Computed values

r2SCAN run on Pd1 Ti3 V1 [Ima2, orthorhombic] finished: electric field gradient V_zz at V = 6.43 ×10²¹ V/m², V-site field-gradient asymmetry parameter = 0.05, V NQCC (absolute value) = 8.09 MHz, maximum vanadium nuclear quadrupole resonance (NQR) frequency = 1.73 MHz, electric field gradient V_zz at Pd = 5.21 ×10²¹ V/m², Pd-site field-gradient asymmetry parameter = 0.68
r2SCAN run on Ag1 Au7 Sr2 [P-4m2, tetragonal] finished: electric field gradient V_zz at Sr = 4.09 ×10²¹ V/m², Sr-site field-gradient asymmetry parameter = 0.18, Sr NQCC (absolute value) = 30.2 MHz, maximum strontium nuclear quadrupole resonance (NQR) frequency = 5.02 MHz, electric field gradient V_zz at Ag = 6.19 ×10²¹ V/m², Ag-site field-gradient asymmetry parameter = 0.00
r2SCAN run on La2AgSn [P4/mmm] finished: electric field gradient V_zz at La = 6.69 ×10²¹ V/m², La-site field-gradient asymmetry parameter = 0.12, La NQCC (absolute value) = 33.3 MHz, maximum lanthanum nuclear quadrupole resonance (NQR) frequency = 7.13 MHz, electric field gradient V_zz at Ag = -1.92 ×10²¹ V/m², Ag-site field-gradient asymmetry parameter = 0.00
r2SCAN run on Al2 Hf1 Zr1 [P4/mmm, tetragonal] finished: electric field gradient V_zz at Hf = 10.7 ×10²¹ V/m², Hf-site field-gradient asymmetry parameter = 0.00, Hf NQCC (absolute value) = 875 MHz, maximum hafnium nuclear quadrupole resonance (NQR) frequency = 187 MHz, electric field gradient V_zz at Zr = 3.07 ×10²¹ V/m², Zr-site field-gradient asymmetry parameter = 0.00
r2SCAN+rVV10 run on RbYSe2 [P63/mmc] finished: electric field gradient V_zz at Rb = -5.97 ×10²¹ V/m², Rb-site field-gradient asymmetry parameter = 0.00, Rb NQCC (absolute value) = 19.3 MHz, maximum rubidium nuclear quadrupole resonance (NQR) frequency = 9.63 MHz, electric field gradient V_zz at Y = 1.27 ×10²¹ V/m², Y-site field-gradient asymmetry parameter = 0.00
r2SCAN run on C1 Ni1 Ti3 [Cmcm, orthorhombic] finished: electric field gradient V_zz at Ni = 3.98 ×10²¹ V/m², Ni-site field-gradient asymmetry parameter = 0.99, Ni NQCC (absolute value) = 15.6 MHz, maximum nickel nuclear quadrupole resonance (NQR) frequency = 8.96 MHz, electric field gradient V_zz at C = 0.41 ×10²¹ V/m², C-site field-gradient asymmetry parameter = 0.17
r2SCAN run on Al4 Ca2 Cu3 Zn1 [P-4m2, tetragonal] finished: electric field gradient V_zz at Ca = 1.06 ×10²¹ V/m², Ca-site field-gradient asymmetry parameter = 0.21, Ca NQCC (absolute value) = 1.05 MHz, maximum calcium nuclear quadrupole resonance (NQR) frequency = 0.224 MHz, electric field gradient V_zz at Zn = -1.26 ×10²¹ V/m², Zn-site field-gradient asymmetry parameter = 0.00
r2SCAN run on Co1 Pd1 Ti1 Zn1 [P4mm, tetragonal] finished: electric field gradient V_zz at Zn = -1.99 ×10²¹ V/m², Zn-site field-gradient asymmetry parameter = 0.00, Zn NQCC (absolute value) = 5.87 MHz, maximum zinc nuclear quadrupole resonance (NQR) frequency = 1.76 MHz
r2SCAN run on CoPd12In3 [P4/mmm] finished: electric field gradient V_zz at Co = 1.81 ×10²¹ V/m², Co-site field-gradient asymmetry parameter = 0.00, Co NQCC (absolute value) = 18.4 MHz, maximum cobalt nuclear quadrupole resonance (NQR) frequency = 3.94 MHz
r2SCAN run on olivine-type lithium tetrabromozincate finished: electric field gradient V_zz at Zn = -1.32 ×10²¹ V/m², Zn-site field-gradient asymmetry parameter = 0.40, Zn NQCC (absolute value) = 3.91 MHz, maximum zinc nuclear quadrupole resonance (NQR) frequency = 1.14 MHz
r2SCAN+rVV10 run on 3R-moly disulfide [R3m, rhombohedral] finished: electric field gradient V_zz at Mo = -7.72 ×10²¹ V/m², Mo-site field-gradient asymmetry parameter = 0.00, Mo NQCC (absolute value) = 4.10 MHz, maximum molybdenum nuclear quadrupole resonance (NQR) frequency = 1.23 MHz; vs experiment: MoS2 (P63/mmc): field gradient asymmetry = 0.01 (for Mo, by magic-angle-spinning NMR, on a powder), quadrupole coupling = 3.61 MHz (for Mo, for ⁹⁵Mo, by magic-angle-spinning NMR, on a powder)
r2SCAN run on Bi2 Pd1 Ru1 Zr2 [I-42d, tetragonal] finished: electric field gradient V_zz at Zr = -3.56 ×10²¹ V/m², Zr-site field-gradient asymmetry parameter = 0.87, Zr NQCC (absolute value) = 15.1 MHz, maximum zirconium nuclear quadrupole resonance (NQR) frequency = 4.09 MHz, electric field gradient V_zz at Ru = 0.56 ×10²¹ V/m², Ru-site field-gradient asymmetry parameter = 0.00
r2SCAN+rVV10 run on BaSrMgSbP [Cmc21] finished: electric field gradient V_zz at Sb = -13.8 ×10²¹ V/m², Sb-site field-gradient asymmetry parameter = 0.43, Sb NQCC (absolute value) = 182 MHz, maximum antimony nuclear quadrupole resonance (NQR) frequency = 52.7 MHz, electric field gradient V_zz at P = -2.99 ×10²¹ V/m², P-site field-gradient asymmetry parameter = 0.54
r2SCAN+rVV10 run on As1 Bi1 K2 Yb2 [P4mm, tetragonal] finished: electric field gradient V_zz at Bi = 17.4 ×10²¹ V/m², Bi-site field-gradient asymmetry parameter = 0.00, Bi NQCC (absolute value) = 177 MHz, maximum bismuth nuclear quadrupole resonance (NQR) frequency = 29.6 MHz, electric field gradient V_zz at As = 2.88 ×10²¹ V/m², As-site field-gradient asymmetry parameter = 0.00
r2SCAN+U run on Cl2 F6 Rb3 W1 [P-3m1, trigonal] finished: electric field gradient V_zz at Cl = 1.42 ×10²¹ V/m², Cl-site field-gradient asymmetry parameter = 0.00, Cl NQCC (absolute value) = 2.81 MHz, maximum chlorine nuclear quadrupole resonance (NQR) frequency = 1.41 MHz, electric field gradient V_zz at F = 7.83 ×10²¹ V/m², F-site field-gradient asymmetry parameter = 0.63
r2SCAN run on Fe4 Nb1 Pd1 [F-43m, cubic] finished: electric field gradient V_zz at Nb = 0.00 ×10²¹ V/m², electric field gradient V_zz at Fe = -6.00 ×10²¹ V/m², Fe-site field-gradient asymmetry parameter = 0.00, electric field gradient V_zz at Pd = 0.00 ×10²¹ V/m²
r2SCAN+rVV10 run on As1 La1 Te1 Y1 [R3m, rhombohedral] finished: electric field gradient V_zz at La = -0.05 ×10²¹ V/m², La-site field-gradient asymmetry parameter = 0.00, La NQCC (absolute value) = 0.244 MHz, maximum lanthanum nuclear quadrupole resonance (NQR) frequency = 0.052 MHz, electric field gradient V_zz at Y = 0.38 ×10²¹ V/m², Y-site field-gradient asymmetry parameter = 0.00
r2SCAN+U run on Al4 Co1 O8 Zn1 [F-43m, cubic] finished: electric field gradient V_zz at Zn = 0.00 ×10²¹ V/m², electric field gradient V_zz at Co = 0.009 ×10²¹ V/m², Co-site field-gradient asymmetry parameter = 0.00, Co NQCC (absolute value) = 0.091 MHz, maximum cobalt nuclear quadrupole resonance (NQR) frequency = 0.020 MHz, electric field gradient V_zz at Al = -0.93 ×10²¹ V/m²
r2SCAN+rVV10 run on Ag1 Cl7 Cs1 Pb2 [I-4m2, tetragonal] finished: electric field gradient V_zz at Cs = -0.61 ×10²¹ V/m², Cs-site field-gradient asymmetry parameter = 0.00, Cs NQCC (absolute value) = 0.051 MHz, maximum cesium nuclear quadrupole resonance (NQR) frequency = 0.011 MHz, electric field gradient V_zz at Ag = -3.47 ×10²¹ V/m², Ag-site field-gradient asymmetry parameter = 0.00
r2SCAN run on potassium yttrium diphosphate [Cmcm, orthorhombic] finished: electric field gradient V_zz at P = 6.09 ×10²¹ V/m², P-site field-gradient asymmetry parameter = 0.03
r2SCAN+U run on Co1 Gd1 K1 O3 [Cmcm, orthorhombic] finished: electric field gradient V_zz at K = 0.84 ×10²¹ V/m², K-site field-gradient asymmetry parameter = 0.43, K NQCC (absolute value) = 1.22 MHz, maximum potassium nuclear quadrupole resonance (NQR) frequency = 0.630 MHz, electric field gradient V_zz at Gd = 22.0 ×10²¹ V/m², Gd-site field-gradient asymmetry parameter = 0.78
r2SCAN run on Ce2 Ga1 Li1 S5 [Cmc21, orthorhombic] finished: electric field gradient V_zz at Li = 0.034 ×10²¹ V/m², Li-site field-gradient asymmetry parameter = 0.09, Li NQCC (absolute value) = 0.033 MHz, maximum lithium nuclear quadrupole resonance (NQR) frequency = 0.016 MHz, electric field gradient V_zz at Ga = 0.77 ×10²¹ V/m², Ga-site field-gradient asymmetry parameter = 0.53
r2SCAN+rVV10 run on Te5 Tl4 U1 [I4/m, tetragonal] finished: electric field gradient V_zz at Tl = -18.1 ×10²¹ V/m², Tl-site field-gradient asymmetry parameter = 0.51
r2SCAN run on Ru1 Zn13 [C2/m, monoclinic] finished: electric field gradient V_zz at Ru = -1.60 ×10²¹ V/m², Ru-site field-gradient asymmetry parameter = 0.69, Ru NQCC (absolute value) = 17.8 MHz, maximum ruthenium nuclear quadrupole resonance (NQR) frequency = 4.94 MHz
r2SCAN run on Zr4GaPN2 [P-6m2] finished: electric field gradient V_zz at Ga = -16.7 ×10²¹ V/m², Ga-site field-gradient asymmetry parameter = 0.00, Ga NQCC (absolute value) = 69.0 MHz, maximum gallium nuclear quadrupole resonance (NQR) frequency = 34.5 MHz, electric field gradient V_zz at P = -0.11 ×10²¹ V/m², P-site field-gradient asymmetry parameter = 0.00
r2SCAN run on Y2ScAu2 [P4/mbm] finished: electric field gradient V_zz at Y = 3.39 ×10²¹ V/m², Y-site field-gradient asymmetry parameter = 0.93, electric field gradient V_zz at Sc = 2.24 ×10²¹ V/m², Sc-site field-gradient asymmetry parameter = 0.00, Sc NQCC (absolute value) = 11.9 MHz, maximum scandium nuclear quadrupole resonance (NQR) frequency = 2.55 MHz
r2SCAN+rVV10 run on CuAl5Te8 [F-43m] finished: electric field gradient V_zz at Cu = 0.00 ×10²¹ V/m²
r2SCAN run on Na3CrV3S8 [R3m] finished: electric field gradient V_zz at Na = -0.51 ×10²¹ V/m², Na-site field-gradient asymmetry parameter = 0.56, Na NQCC (absolute value) = 1.28 MHz, maximum sodium nuclear quadrupole resonance (NQR) frequency = 0.671 MHz, electric field gradient V_zz at Cr = -0.25 ×10²¹ V/m², Cr-site field-gradient asymmetry parameter = 0.01
r2SCAN run on Be1 Ge1 Zr1 [P63/mmc, hexagonal] finished: electric field gradient V_zz at Zr = -0.15 ×10²¹ V/m², Zr-site field-gradient asymmetry parameter = 0.00, Zr NQCC (absolute value) = 0.627 MHz, maximum zirconium nuclear quadrupole resonance (NQR) frequency = 0.188 MHz, electric field gradient V_zz at Be = -0.09 ×10²¹ V/m², Be-site field-gradient asymmetry parameter = 0.00
r2SCAN+U+rVV10 run on Ag1 Ba1 Br5 Cu1 [C2/c, monoclinic] finished: electric field gradient V_zz at Cu = -4.66 ×10²¹ V/m², Cu-site field-gradient asymmetry parameter = 0.05, Cu NQCC (absolute value) = 24.8 MHz, maximum copper nuclear quadrupole resonance (NQR) frequency = 12.4 MHz
r2SCAN run on Mn3 Pd12 Sb1 [P4/mmm, tetragonal] finished: electric field gradient V_zz at Sb = 1.17 ×10²¹ V/m², Sb-site field-gradient asymmetry parameter = 0.00, Sb NQCC (absolute value) = 15.4 MHz, maximum antimony nuclear quadrupole resonance (NQR) frequency = 4.62 MHz
r2SCAN run on Ba2 Cr1 Hg1 O6 [P-1, triclinic] finished: electric field gradient V_zz at Cr = -1.69 ×10²¹ V/m², Cr-site field-gradient asymmetry parameter = 0.57, Cr NQCC (absolute value) = 6.12 MHz, maximum chromium nuclear quadrupole resonance (NQR) frequency = 3.22 MHz